{"compound": "delta-tungsten monocarbide", "method": "MS2", "longitudinal sound velocity [km s⁻¹]": 7.17, "S-wave velocity VS [km s⁻¹]": 4.36, "Debye characteristic temperature [K]": 656, "experimental value": "longitudinal speed of sound 7.18 km/s (ceramic, 98.5% dense, sound velocity measurement), transverse speed of sound 4.3 km/s (ceramic, hot-pressed, 2.8 wt% W2C, about 1% porosity), Debye temperature 493 K (hexagonal, calorimetric, computed per mole of metal atoms only, low-temperature specific heat)"}
{"compound": "B2 caesium bromide", "method": "DFT (PBEsol)", "longitudinal sound velocity [km s⁻¹]": 2.48, "S-wave velocity VS [km s⁻¹]": 1.43, "Debye characteristic temperature [K]": 140, "experimental value": "longitudinal speed of sound 2.478 km/s (CsCl type, single crystal, 298 K, Hill average of single-crystal constants, ultrasonic pulse), transverse speed of sound 1.408 km/s (CsCl type, single crystal, 298 K, Hill average of single-crystal constants, ultrasonic pulse), Debye temperature 148.8 K (from elastic constants, elastic constants at 4.2 K)"}
{"compound": "zinc-blende cadmium(II) sulfide", "method": "BEEF-vdW", "longitudinal sound velocity [km s⁻¹]": 3.98, "S-wave velocity VS [km s⁻¹]": 1.90, "Debye characteristic temperature [K]": 210, "experimental value": "CdS (P63mc): Debye temperature 219 K; CdS (hexagonal, class 6mm, P63mc): transverse speed of sound 1800 m/s (piezoelectrically stiffened shear mode v4D); CdS (wurtzite, P63mc): longitudinal speed of sound 4.24 km/s"}
{"compound": "rutile stannic oxide", "method": "MS2", "longitudinal sound velocity [km s⁻¹]": 6.74, "S-wave velocity VS [km s⁻¹]": 3.66, "Debye characteristic temperature [K]": 512, "experimental value": "longitudinal speed of sound 7.02 km/s (rutile), transverse speed of sound 3.809 km/s (single crystal, Voigt-Reuss-Hill average of ultrasonic elastic constants), Debye temperature 555 K (single crystal, from elastic constants, from ultrasonic elastic constants)"}
{"compound": "spinel iron thiochromite", "method": "optB86b-vdW", "longitudinal sound velocity [km s⁻¹]": 5.84, "S-wave velocity VS [km s⁻¹]": 3.12, "Debye characteristic temperature [K]": 403, "experimental value": "Debye temperature 250 K (cubic spinel, Moessbauer Debye temperature, Moessbauer spectroscopy)"}
{"compound": "orthorhombic molybdenum boron carbide", "space_group": "Cmcm", "method": "optB86b-vdW", "longitudinal sound velocity [km s⁻¹]": 8.19, "S-wave velocity VS [km s⁻¹]": 4.68, "Debye characteristic temperature [K]": 709, "experimental value": "Debye temperature 529 K (orthorhombic, calorimetric, counted per Mo atom only)"}
{"compound": "FeSi-type GaPd", "method": "PBE+D3", "longitudinal sound velocity [km s⁻¹]": 4.79, "S-wave velocity VS [km s⁻¹]": 2.43, "Debye characteristic temperature [K]": 332}
{"compound": "CoSb3", "space_group": "Im-3", "method": "BEEF-vdW", "longitudinal sound velocity [km s⁻¹]": 4.53, "S-wave velocity VS [km s⁻¹]": 2.74, "Debye characteristic temperature [K]": 310, "experimental value": "longitudinal speed of sound 4623 m/s, or 4.623 km/s (skutterudite, 298 K), transverse speed of sound 2.64 km/s (skutterudite, 298 K, 99.5% dense), Debye temperature 306 K (from elastic constants, from measured speeds of sound)"}